Computed values

At the DFT (PBEsol) level, orthorhombic tungsten diphosphide shows a mean atomic volume of 14.5 Å3/atom. In experiments on it, the volume is 14.64 Å³/atom (diffraction). According to HSEsol, triclinic Mo$_4$Cr (P$\bar{1}$) has a mean atomic volume of 14.4 Å3/atom. According to TM, orthorhombic ordered Hg$_{0.25}$Mg$_{0.75}$Te (Amm2) has a mean atomic volume of 33.5 Å3/atom. At the optB88-vdW level, tetragonal LaAu$_5$ (P4/mmm) shows a mean atomic volume of 21.0 Å3/atom. According to r2SCAN+D3(BJ), tetragonal YLuPAsO$_8$ (I$\bar{4}$m2) has a mean atomic volume of 12.2 Å3/atom. At the SOGGA level, Li2MgHgSb2 (P-4m2) shows a mean atomic volume of 23.9 Å3/atom. According to DFT (PBEsol), tetragonal bismuth oxyselenide (I4/mmm) has a mean atomic volume of 18.2 Å3/atom. As measured, Bi2O2Se (I4/mmm) has a volume of 18.49 Å³/atom (diffraction). According to MACE-MPA-0 (machine-learned potential), orthorhombic KLiO (Cmce) has a mean atomic volume of 15.5 Å3/atom. According to DFT (r2SCAN), trigonal EuLaPd$_2$Sb$_2$ (P$\bar{3}$m1) has a mean atomic volume of 25.6 Å3/atom. According to MS1, RhIn (R-3m) has a mean atomic volume of 16.3 Å3/atom. Experimentally, RhIn (Pm-3m) has a volume of 16.32 Å³/atom (diffraction). According to HSE06+D3(BJ), monoclinic NbSe$_3$S$_8$ (C2) has a mean atomic volume of 20.9 Å3/atom. At the hybrid DFT (HSE06) level, orthorhombic La$_2$Y$_2$BiSb (Imma) shows a mean atomic volume of 31.8 Å3/atom.